cuprite-type Ag2O was studied in LDA, where its volume per atom equals 16.6 Å3/atom. When Ag2O (Pn-3m) is measured, the volume is 17.50 Å³/atom (diffraction).

Within GGA-PBE, ordered Cd0.5Zn0.5Te in R3m (uniaxial strain ∥ [11-20]: +1%) is found to have a mean transverse strain ε_trans of -0.297 %.

Within GGA-PBE, Y2GeSiO7 in Cm is found to have a shear modulus (VRH average) of 52.18 GPa and an E_Hill of 137.8 GPa.

Ca3ZnSe4 in Pm-3m was studied in SevenNet-0 (machine-learned potential), where its wavenumber of the lowest-lying optical phonon at the Brillouin zone centre (negative if imaginary) equals -108.6 cm-1.